{"formula": "Ru4Ni16Zr3P6", "sg": "R3m, #160", "xc": "r2SCAN", "cell volume per atom [Å3/atom]": 12.3}
{"formula": "CaIn7Sn", "sg": "Cmmm", "xc": "r2SCAN", "cell volume per atom [Å3/atom]": 26.3}
{"formula": "ThGeTeO7", "sg": "R3m, #160", "case": "no spin", "xc": "r2SCAN", "cell volume per atom [Å3/atom]": 24.1}
{"formula": "Cr2YSi2C", "sg": "P4/mmm, #123", "xc": "r2SCAN", "cell volume per atom [Å3/atom]": 13.9}
{"formula": "AlZn2K2As3", "sg": "Pm, #6", "xc": "r2SCAN", "cell volume per atom [Å3/atom]": 24.7}
{"formula": "NaSbBr2F4", "sg": "P42/m", "xc": "r2SCAN", "cell volume per atom [Å3/atom]": 21.6}
{"formula": "Sn2GeBr6", "sg": "R-3m, #166", "xc": "r²SCAN+rVV10", "cell volume per atom [Å3/atom]": 32.1}
{"formula": "SbOCl", "sg": "C2/m", "xc": "r²SCAN+rVV10", "cell volume per atom [Å3/atom]": 21.8, "measured": "SbOCl (P21/c): volume = 22.66 Å³/atom (diffraction)"}